Simulation summary

We ran PBEsol ΔSCF, scaled to measurement on SrLu2O4 (space group Pnma) and found that its predicted lowest Ce³⁺ 4f → 5d excitation energy is 2.65 eV.

We ran r²SCAN+U ΔSCF, scaled to measurement on BaSrLaAlO5 (space group Ima2, No. 46) and found that its predicted lowest Ce³⁺ 4f → 5d excitation energy is 2.88 eV.